Calculated properties

crystal & symmetry & theory & remark & result & experimental value \\
\hline
rhombohedral FeInO3 & R3m, #160 & r²SCAN & - & maximum local moment m_max 3.68 μ_B; spontaneous magnetization 0.00 T; energy gain of the FM state over the most stable alternative spin configuration -283 meV per magnetic atom & - \\
CeNiSb & P63/mmc & r²SCAN & - & maximum local moment m_max 1.00 μ_B; spontaneous magnetization 0.00 T; magnitude of the spin polarization at the Fermi level 0.0 %; energy gain of the FM state over the most stable alternative spin configuration -4 meV per magnetic atom & - \\
KAcTc2O6 & P4/mmm & r²SCAN+rVV10 & - & maximum local moment m_max 1.46 μ_B; energy gain of the FM state over the most stable alternative spin configuration -409 meV per magnetic atom & - \\
tetragonal Ba2HfMoO6 & P4/mmm, #123 & r²SCAN+U & the magnetic order is undecided & maximum local moment m_max 1.15 μ_B; spontaneous magnetization 0.00 T; magnitude of the spin polarization at the Fermi level 0.0 % & - \\
monoclinic Au2F15V2 & C2/m, #12 & r²SCAN+U & the magnetic order is undecided & maximum local moment m_max 0.55 μ_B; spontaneous magnetization 0.04 T; energy gain of the FM state over the most stable alternative spin configuration 0.0 meV per magnetic atom & - \\
monoclinic iron(III) vanadate (FeVO4) & Cc, #9 & HSE06 & - & maximum local moment m_max 3.94 μ_B; spontaneous magnetization 0.00 T; energy gain of the FM state over the most stable alternative spin configuration -109 meV per magnetic atom & FeVO4 (P-1): ordered moment 4.51 μB (for Fe, the largest of three sites, along the ellipse's major axis, at 2 K, by neutron diffraction) \\
LiMnRuBr6 & C2 & r²SCAN+U+rVV10 & the magnetic order is undecided & maximum local moment m_max 4.52 μ_B; spontaneous magnetization 0.00 T; energy gain of the FM state over the most stable alternative spin configuration 0.0 meV per magnetic atom & - \\
Ti4Fe2SiP2 & Amm2 & PBE & - & maximum local moment m_max 1.21 μ_B; spontaneous magnetization 0.00 T; magnitude of the spin polarization at the Fermi level 0.0 %; energy gain of the FM state over the most stable alternative spin configuration -22 meV per magnetic atom & - \\
trigonal CrLaO6Os & P-31c, #163 & r²SCAN+rVV10 & the magnetic order is undecided & maximum local moment m_max 2.16 μ_B; spontaneous magnetization 0.50 T; magnitude of the spin polarization at the Fermi level 100 %; energy gain of the FM state over the most stable alternative spin configuration 1.2 meV per magnetic atom & - \\
triclinic FeGaK2O4 & P1, #1 & r²SCAN+rVV10 & - & maximum local moment m_max 3.51 μ_B; spontaneous magnetization 0.00 T; energy gain of the FM state over the most stable alternative spin configuration -346 meV per magnetic atom & - \\
GdBrCl & R3m & HSE06+D3 & - & maximum local moment m_max 7.29 μ_B; spontaneous magnetization 1.16 T; energy gain of the FM state over the most stable alternative spin configuration 0.0 meV per magnetic atom & - \\
monoclinic CoCrRb2S4 & C2, #5 & r²SCAN & - & maximum local moment m_max 2.16 μ_B; spontaneous magnetization 0.05 T; energy gain of the FM state over the most stable alternative spin configuration -106 meV per magnetic atom & - \\